DFT (PBE) gives ordered AlP0.5As0.5 in P-4m2, no. 115 (+5.4% shear strain between [100] and [001]) (remark: doubtful) an average high-frequency dielectric constant of 8.868 and a mean long-wavelength refractive index of 2.978. DFT (PBE) predicts that InGa2Al3Sb6 in Cm (remark: doubtful: it includes the strain energy of another functional's geometry) has a formation enthalpy of -0.16 eV per atom. r2SCAN meta-GGA gives Ge2 Si1 in I-4m2, no. 119 (-1% biaxial strain in the (001) plane) a mean atomic volume of 21.5 Å^3/atom. r2SCAN+rVV10 predicts that chalcopyrite zinc germanium phosphide in I-42d, no. 122 has an electron effective mass m* of 0.36 m₀. DFT (PBEsol) gives Ir3 La1 in R-3m, no. 166 (-1.6% biaxial strain in the (0001) plane) a mean atomic volume of 17.8 Å^3/atom. HSE06@PBE gives Nb1 O5 Ta1 in Pm, no. 6 (+2% uniaxial strain along [001], other dimensions held) a computed band gap E_g of 3.66 eV. DFT (PBEsol) predicts that a sheet of Pb2Sn2I7Br (+1% biaxial strain in its plane) (remark: doubtful) has an ionization potential of 6.06 eV. HSE06 hybrid DFT predicts that strontium titanate (SrTiO3) in P4mm, no. 99 has a computed minimum direct energy gap of 3.698 eV. When SrTiO3 (perovskite, Pm-3m) is measured, the smallest direct gap is 3.75 eV (ellipsometry). DFT (PBE) gives Ga2 O6 Zn3 in R3m, no. 160 (+4.5% shear strain between [11-20] and [1-100]) a reciprocal of the direction-averaged inverse hole effective mass of 0.942 m₀, an E_strain of 2.858 meV/atom and a shear stress σ_s of 1.735 GPa. GFN1-xTB (tight binding) gives ordered Sn0.5Ge0.5 in Pmma, no. 51 (+2.25% shear strain between [100] and [010]) a lowest zone-center optical phonon frequency (negative if imaginary) of 23.13 1/cm. DFT (PBE) predicts that ordered Zr0.5Ti0.5I4 in C2, no. 5 has a reciprocal of the direction-averaged inverse hole effective mass of 0.625 m₀. DFT (PBEsol) gives NiAs-type SnCu (at 9 GPa) a cell length a of 4.008 angstrom, a c of 4.861 angstrom, a theoretical density of 8.952 g/cm3, an average nearest-neighbor distance ⟨d_NN⟩ of 2.522 angstrom, a shortest center-to-vertex distance in the Sn coordination polyhedron of 2.614 angstrom and a distance from Sn to its farthest first-shell neighbor of 2.614 angstrom. Measurements on SnCu (NiAs type, P63/mmc) at ambient pressure find a = 4.198, c = 5.096 Å. PBE+D3(BJ) predicts that As2 Cl2 Sb1 V1 in P3m1, no. 156 has a mean atomic volume of 20.7 Å^3/atom. Stillinger-Weber (force field) predicts that Zn3STe2 in Cm (-1.5% biaxial strain in the (010) plane) has an E_strain of 4.998 meV/atom and a half-trace of the in-plane stress tensor (compression negative) of -2.138 GPa. optB88-vdW predicts that MnFePd3Pt3 in Amm2 has a D(E) averaged from about 0.2 eV below to about 0.2 eV above E_F of 0.746 states/eV per atom, a spin polarization near the Fermi level of -4.18 % and a highest spin magnetic moment among all atomic sites of 3.715 μ_B. MACE-MPA-0 (machine-learned potential) gives Hf2GeSiO8 in I-4 (remark: without LO-TO splitting) an ω_max(Γ) of 805 1/cm. DFT (PBE) predicts that NaZnAs in P4/nmm (on the lattice of NaZnSb) (remark: doubtful: the gap is so narrow that the bands may be crossed or inverted) has a computed band gap E_g of 0.09 eV. PET-OMat-S (machine-learned potential) predicts that CaZrNi4Ge4 in C2/m (+0.5% biaxial strain in the (100) plane) has a mean atomic volume of 15.8 Å^3/atom. DFT (PBE) predicts that Cr3 Hf2 N6 Zr1 in Amm2, no. 38 (+4.5% shear strain between [010] and [100]) has a magnetization M of 0.67 Bohr magnetons per atom. DFT (PBE) predicts that Mg4SSeTe2 in P4mm has a theoretical density of 4.133 g/cm3 and an average nearest-neighbor distance ⟨d_NN⟩ of 2.663 angstrom. SCAN predicts that Co1 Mo1 Si4 in R-3m, no. 166 (at 1.5 GPa) has a D(E) averaged from about 0.2 eV below to about 0.2 eV above E_F of 0.333 states/eV per atom. DFT (PBE) gives Ge1 Lu1 Mn1 in Pnma, no. 62 a formation enthalpy of -0.53 eV per atom. DFT (PBEsol) predicts that Ga1 In1 Se1 Te1 in P4mm, no. 99 (remark: doubtful: the k-mesh, or the interpolation on it, may be too coarse) has a D(E) averaged from about 0.2 eV below to about 0.2 eV above E_F of 0.435 states/eV per atom. PET-OMat-S (machine-learned potential) predicts that Nb4 Se3 in R-3m, no. 166 has a formation enthalpy of -0.22 eV per atom.